CAM-B3LYP gives Zn3SiS2F6 (P-3m1) a calculated smallest direct gap of 7.711 eV.
HSE06+D3 predicts that C2P2O6S2 (C2/c) (at 6 GPa) (remark: doubtful: two programs disagree under rVV10) has an electron band mass of 1.01 mₑ.
MS-B86bl predicts that In5AlN3P3 (P3m1) (remark: doubtful: it includes the strain energy of another functional's geometry) has a ΔEf of 0.02 eV per atom.
MACE-MPA-0 (machine-learned potential) predicts that V8Au (I4/mmm) has a G_VRH of 49.54 GPa, a Young's modulus (Voigt–Reuss–Hill average) of 135.4 GPa, a C11 of 244.7 GPa, a C12 of 129.4 GPa, a C13 of 129.1 GPa and a C33 of 251.7 GPa.
GGA-PBEsol gives CoNi2Li (P4/mmm) (on the lattice of CoNi2Zn) a net magnetization of 0.65 μB per atom.
rev-vdW-DF2 predicts that HfPtS3Te (P3m1) (+3% uniaxial strain along [0001]) has an onset of the high-absorption region (α ≥ 10/μm) of 1.214 eV, a R at 589 nm of 39.14 %, a RI at 589 nm of 3.799, an Im(ñ) at 589 nm of 1.392, a RI at 193 nm of 1.895 and an Im(ñ) at 193 nm of 1.921.
PET-OMAD-S (machine-learned potential) gives ordered Cd0.2Mg0.2Zn0.6O (P1) an average volume per atom of 12.6 Å³/atom.
r²SCAN predicts that chalcopyrite AgInSe2 (+0.5% biaxial strain in the (110) plane) has an E(ε) − E(0) of 0.299 meV atom⁻¹ and a direction-averaged in-plane stress σip (positive for tension) of 0.358 GPa.
vdW-DF2 gives Sr2Sc2O5 (P4/mmm) (-3% uniaxial strain along [100]) an E(ε) − E(0) of 0.167 meV atom⁻¹ and a σ (uniaxial, tension positive) of -0.303 GPa.
r²SCAN gives Lu8AsPS4 (Amm2) an electronic density of states near the Fermi level (within about 0.4 eV) of 0.466 states/eV per atom.
TPSS predicts that Cd5ZnS3Se3 (P3m1) (-2.25% biaxial strain in the (10-10) plane) has an electron band mass of 0.12 mₑ.
B1WC predicts that ordered In0.6Ga0.4Sb0.2As0.8 (Cm) has a calculated E_gap of 0.16 eV.
r²SCAN gives SrIrCo (Imma) a crystal density of 10.08 g/cm3, a mean NN distance of 2.794 Å, a unit cell dimension a of 5.484 Å, a lattice constant b of 5.589 Å, a c-axis length of 7.283 Å and a Co-site bond length averaged over the 6 nearest neighbours of 2.714 Å.
HSE gives Ga5P2BiSb2 (R3m) a calculated E_gap of 0.00 eV.
GGA-PBEsol predicts that C14 YOs2 (+1.2% biaxial strain in the (0001) plane) has an electronic density of states near the Fermi level (within about 0.4 eV) of 0.971 states/eV per atom and a direction-averaged in-plane stress σip (positive for tension) of 2.941 GPa.
HSE predicts that In4Al3NSb6 (R3m) has a calculated E_gap of 0.00 eV.
r²SCAN predicts that rocksalt InTe (+1% uniaxial strain along [110]) has an average volume per atom of 30.3 Å³/atom. When unstrained InTe (Fm-3m) is measured, the volume is 29.22 Å³/atom (diffraction).
GGA-PBEsol gives Co2PtNi (Amm2) (-4.5% biaxial strain in the (100) plane) an average volume per atom of 11.0 Å³/atom.
SevenNet-0 (machine-learned potential) gives EuZnSbF (P4/nmm) an average volume per atom of 21.5 Å³/atom.
OFR2 predicts that IrAg2Ni (I4/mmm) (remark: doubtful: the average over energy may be far from the value at the Fermi level itself, and can even change the other way) has an electronic density of states near the Fermi level (within about 0.2 eV) of 1.528 states/eV per atom.
r²SCAN gives Mn3Si (Pm-3m) (on the lattice of Mn3Ge) a θD from elastic constants of 495.1 K.
LDA (VWN) gives P (I4/mmm) an electronic density of states near the Fermi level (within about 0.2 eV) of 0.603 states/eV per atom.
GGA-PBEsol gives ordered HgGa0.5Al0.5Cl2 (Cm) a B0 of 11 GPa.
DFT-LDA predicts that HfNi2Si2 (I4/mmm) (-0.75% uniaxial strain along [100]) has an electronic density of states near the Fermi level (within about 0.2 eV) of 0.529 states/eV per atom.
r²SCAN predicts that ordered Zr0.5Ti0.5O2 (I-4m2) has an average volume per atom of 12.9 Å³/atom.
GGA-PBEsol predicts that Cr3Pd (Pm-3n) has a Poisson's ratio from the Hill-averaged bulk and shear moduli of 0.381, a speed of sound (longitudinal, polycrystalline) of 6.234 km/s, a speed of sound (shear waves, polycrystal) of 2.736 km/s and a θD from elastic constants of 400.0 K.
LAK gives a two-dimensional structure of B2NSb (+2.25% biaxial strain in its plane) an electron affinity χ of 4.22 eV.
PET-OMat-S (machine-learned potential) gives Ba3MoN3 (Cmcm) a G_VRH of 21.12 GPa, a Young's modulus (Voigt–Reuss–Hill average) of 54.84 GPa, a Poisson's ratio from the Hill-averaged bulk and shear moduli of 0.298, a speed of sound (longitudinal, polycrystalline) of 3.620 km/s, a speed of sound (shear waves, polycrystal) of 1.941 km/s and a θD from elastic constants of 226.0 K.
DFT-LDA predicts that In2CoNiSn2 (R3m) has an average volume per atom of 18.6 Å³/atom.
r²SCAN predicts that Au2CuSn (Fm-3m) (at 6 GPa) has an average volume per atom of 16.9 Å³/atom.
HSE predicts that WPtNi2Al4 (R3m) has a calculated E_gap of 0.00 eV.
GGA-PBEsol predicts that FeZn13 (C2/m) (+1.2% biaxial strain in the (001) plane) (remark: doubtful) has an E(ε) − E(0) of 2.286 meV atom⁻¹.